Calculated properties

According to SCAN, Pt (Fm-3m) has an atomic volume of 14.8 Å³/atom. When it is measured, the volume is 15.08 Å³/atom (diffraction). According to PBEsol, zinkosite (ZnSO4) (-0.8% uniaxial strain along [010]) (remark: doubtful: the cell may not be fully relaxed) has an atomic volume of 11.4 Å³/atom. Experimentally, unstrained ZnSO4 (Pnma) has a volume of 11.48 Å³/atom (diffraction). At the PET-MAD-S 1.6 (machine-learned potential) level, ordered Zr0.5Ti0.5Si2 (C2/m, No. 12) (-1% biaxial strain in the (010) plane) shows an atomic volume of 15.3 Å³/atom. According to revPBE, NbAl (R-3m, No. 166) has an atomic volume of 17.6 Å³/atom. At the vdW-DF-cx level, Mn2PI (P-6m2) (remark: not the ground state) shows an atomic volume of 18.4 Å³/atom. At the SevenNet-l3i5 (machine-learned potential) level, Ag2Nb2O3Se3 (R3, No. 146) (at 8 GPa) shows an atomic volume of 16.9 Å³/atom. According to PBEsol, SnHgSeTe (Pmm2) (+4.5% uniaxial strain along [010]) has an atomic volume of 27.6 Å³/atom. According to PBE+D3(BJ), CdBiO2Cl (P21/m, No. 11) (-0.5% uniaxial strain along [001]) has an atomic volume of 19.1 Å³/atom. As measured, unstrained CdBiO2Cl (P21/m) has a volume of 18.65 Å³/atom (293 K, diffraction).